hexagonal InMnO₃ (space group P6₃/mmc), treated as non-magnetic / LDA+U (remark: doubtful: it includes the strain energy of another functional's geometry) / energy relative to the FM-initialized state 3018 meV per Mn atom
orthorhombic PtPdSi₂ (space group Pmn2₁), ε = +3% along [010], all other strain components zero / DFT-PBEsol / computed Eg 0.00 eV
monoclinic ZnSnO₃ (space group C2/m) / HSE06@PBE / computed Eg^dir 2.777 eV [experiment: ZnSnO3 (R-3): optical gap = 3.7 eV (at an unstated temperature, by optical absorption)]
monoclinic ordered Ge₀.₁₂₅Si₀.₈₇₅ (space group Pm), [010]–[100] shear strain: +4.5% / DFT-r2SCAN / E_strain 6.830 meV/atom / τ_shear 2.379 GPa
trigonal MgSnN₂ (space group P3m1) / DFT (LDA) / enthalpy of formation -0.49 eV/atom
ZrSSe, freestanding sheet, in-plane strain: +2%, biaxial / DFT-HSE06 / computed Eg^dir 2.110 eV
W₃S₅Te, freestanding sheet / DFT-HSE06 / computed Eg^dir 2.331 eV
orthorhombic TiVO₄ (space group Cmmm) / DFT-PBE / V/N 10.4 Å³ per atom
trigonal ScInAl₂N₄ (space group P3m1), 1.5 GPa / DFT-r2SCAN / static relative permittivity 10.5
PtNi3GeSi3 (space group Pm), +3% shear strain between [010] and [100] / PET-OMat-S (machine-learned potential) / E_strain 3.349 meV/atom / τ_shear 2.705 GPa
orthorhombic Cs₂Sn₂Cl₃Br₃ (space group Pmm2), (001)-plane biaxial strain: -1.2% / PET-OMAD-S (machine-learned potential) / E_strain 1.266 meV/atom / average in-plane normal stress (+ tensile, − compressive) -0.469 GPa
monoclinic TiNb₂TaO₈ (space group Pm) / DFT-PBE / V/N 11.7 Å³ per atom
AlVO4 (space group Cmmm) / DFT-r2SCAN / enthalpy of formation -2.76 eV/atom
rhombohedral YSc₂GaN₄ (space group R3̄m) / DFT-r2SCAN / enthalpy of formation -1.59 eV/atom
monoclinic GaAl₂Sb₃ (space group Cc) / DFT-PBEsol / density 4.653 g/cc / average nearest-neighbor distance 2.656 Å / lattice parameter a 7.532 Å / b-axis lattice constant 13.05 Å / lattice constant c 7.532 Å / β (conventional cell) 109.4 °
WC-type ZrTe / r2SCAN+SOC (remark: doubtful) / density of electronic states g(E) within roughly 0.2 eV on either side of the Fermi level 0.140 states/eV per atom
B2 AgMg (space group Pm-3m) / PBEsol+D3(BJ) / K0 84 GPa [experiment: bulk modulus = 66 GPa]
hexagonal ordered Ga₀.₂₅Sc₀.₇₅N (space group P6̄m2) / vdW-DF-cx / V/N 12.8 Å³ per atom
Ge5Si11 (space group Pm), -2% biaxial strain in the (010) plane / DFT-r2SCAN / lattice parameter a 6.577 Å / b-axis lattice constant 3.915 Å / lattice constant c 12.57 Å / density 3.449 g/cc / average nearest-neighbor distance 2.341 Å / minimum first-shell distance around Ge 2.353 Å
B5N3Sb2 (space group R3m) / SCAN / density of electronic states g(E) within roughly 0.2 eV on either side of the Fermi level 0.163 states/eV per atom
Ba2TiZrO6 (space group P4/mmm) / DFT-HSE06 / computed Eg 3.70 eV [experiment: Ba2TiZrO6 (alloy, Pm-3m): band gap = 3.3 eV (diffuse reflectance)]
fcc Ir, (111)-plane biaxial strain: +1.5% / LAK / computed Eg 0.00 eV [experiment: unstrained Ir (Fm-3m): band gap = 0 eV (a metal, no gap)]
rhombohedral In₆AlP₅As₂ (space group R3m) / rVV10 / enthalpy of formation -0.24 eV/atom
cubic MnPtNiGa (space group F4̄3m) / DFT-PBE / enthalpy of formation -0.39 eV/atom